Computed values

| crystal | space group | case | method | remark | result | expt. |
|---|---|---|---|---|---|---|
| K3Cu3P2 | R-3m | carriers: electrons | a model fitted to full electron-phonon transport (PBEsol, on bands fitted to HSE06's) | - | peak directionally averaged thermoelectric power factor for electrons, predicted by a model fit to full matrix elements 15 μW/(cm K²) | - |
| In2(BF4)F | P-1 | - | r²SCAN | - | ΔH_f -2.5 eV atom⁻¹ | - |
| Pd2AgH2 | I4/mmm | element: H | PBEsol, harmonic | - | PBEsol rms displacement of H along one axis at 298 K 0.222 Å | - |
| ordered In2Te0.5Se2.5 | P1 | - | HSE06 | - | calculated E_gap 1.5 eV | - |
| NaSbBr2F2 | P-1 | - | DD-r2SCANH with spin-orbit coupling | - | calculated E_gap 5.1 eV | - |
| Nb2W | Cmme | - | r²SCAN | - | volume per atom 17 Å³/atom | - |
| Cr2Fe3B4 | Immm | - | a learned potential, at 300 K with vibrations, on a structure that the potential relaxed and DFT didn't | - | vibrationally corrected equilibrium volume at 300 K (machine learning interatomic potential) 8.89 Å³/atom | - |
| ordered Ba0.5Sr0.5 | Pm-3m | - | anisotropic Eliashberg theory in r2SCAN | - | Tc within anisotropic Migdal-Eliashberg theory at the r2SCAN level 0.0 K | - |
| TiO(SeO4) | C2/c | - | HSE06 | - | calculated E_gap 4.4 eV | - |
| Rb2SbSiF9 | R3m | - | HSE06 | - | calculated E_gap 7.0 eV | - |
| LiBaScF6 | F-43m | - | r²SCAN | - | volume per atom 15 Å³/atom | - |
| WZ indium monophosphide | - | - | r2SCAN, harmonic | - | lowest zone-centre optical mode frequency calculated with r2SCAN (negative if imaginary) 54 cm^-1; maximum Γ-point phonon frequency ω_max (r²SCAN, no non-analytic term correction) 332 cm^-1; lowest cell-doubling phonon frequency (r2SCAN, negative if imaginary) 46 cm^-1; softest unstable phonon frequency calculated with the r2SCAN functional (negative, or 0 if there is none) 0 cm^-1; r2SCAN phonon cutoff frequency ω_max 341 cm^-1; mode-averaged phonon frequency ω_avg from the r2SCAN meta-GGA 205 cm^-1 | InP (zinc blende (B3), F-43m): highest zone-centre phonon 306.9 cm⁻¹ (confocal micro-Raman) |
| chalcopyrite cadmium silicon diarsenide | - | - | r²SCAN | - | net magnetic moment μ 0.0 Bohr magnetons per atom | - |
| Ba2InAlO5 | P63/mmc | - | r²SCAN | - | ΔH_f -2.8 eV atom⁻¹ | - |
| Hg3Se2Cl2 | P-4m2 | - | r2SCAN+rVV10 | - | electron density-of-states effective mass 0.05 m₀; minimum directional electron effective mass 0.05 m₀; maximum directional electron effective mass 0.09 m₀; energy of the next band above the CBM at the same k-point, relative to the CBM 2.69 eV; hole density-of-states effective mass 2.74 m₀; m_h* along the lightest direction 0.62 m₀ | - |
| Rb2HfF6 | P-3m1 | - | r²SCAN | - | static relative permittivity 8 | - |
| RbLuF4 | Cmcm | - | PBE0 | - | calculated min. direct gap 8.96 eV; volumetric mass density 4.52 g/cm^3 | - |
| LuBi2O4I | P4/mmm | - | r²SCAN | - | ΔH_f -2.1 eV atom⁻¹ | - |
| Na3H(OH)2 | Imm2 | - | r²SCAN | - | volumetric mass density 1.98 g/cm^3; cohesion energy 3.10 eV atom⁻¹ | - |
| SrZnSiSe4 | Ama2 | - | r²SCAN | - | volume per atom 27 Å³/atom | - |
| YSc3Ge4 | Pmm2 | - | r²SCAN | - | net magnetic moment μ 0.0 Bohr magnetons per atom | - |
| K2LiNbO4 | Amm2 | - | r²SCAN | - | volumetric mass density 3.25 g/cm^3; E_hull (compound itself excluded from the hull) 140 meV/atom; cohesion energy 4.97 eV atom⁻¹ | - |
| rhombohedral potassium metaniobate | - | - | r²SCAN | - | volumetric mass density 4.59 g/cm^3; cohesion energy 5.94 eV atom⁻¹ | KNbO3 (orthorhombic, Amm2): density 4.617 g/cm³ |
| RbMgSb | P4/nmm | - | r2SCAN+rVV10 | - | ΔH_f -0.7 eV atom⁻¹ | - |
| sodium beryllium borate fluoride (NaBe2(BO3)F2) | P21 | - | r²SCAN | without LO-TO splitting | maximum zone-center phonon frequency (no LO-TO splitting) 1416 cm^-1 | - |
| Th3PbC | Pm-3m | - | PBEsol | - | volume per atom 26 Å³/atom | - |
| CuZnAsSe4 | I-4 | - | r²SCAN | - | volumetric mass density 5.33 g/cm^3; E_hull (compound itself excluded from the hull) 51 meV/atom; cohesion energy 2.92 eV atom⁻¹ | - |
| rock-salt strontium monotelluride | Fm-3m | - | HSE06, on the structure from r2SCAN+rVV10 | - | high-frequency dielectric constant (HSE06) 5.32 | - |
| lithium zirconium nitride (Li2ZrN2) | P-3m1 | - | r²SCAN | - | volumetric mass density 4.37 g/cm^3; cohesion energy 5.00 eV atom⁻¹ | - |
| ScMoN2 | P63/mmc | - | r2SCAN+rVV10 | - | ΔH_f -1.3 eV atom⁻¹ | - |
| Mg2Ni3Ge | R-3m | - | r²SCAN | - | ΔH_f -0.4 eV atom⁻¹ | - |
| barium selenite (BaSeO3) | Pm-3m | - | r2SCAN+rVV10 | - | net magnetic moment μ 0.0 Bohr magnetons per atom | - |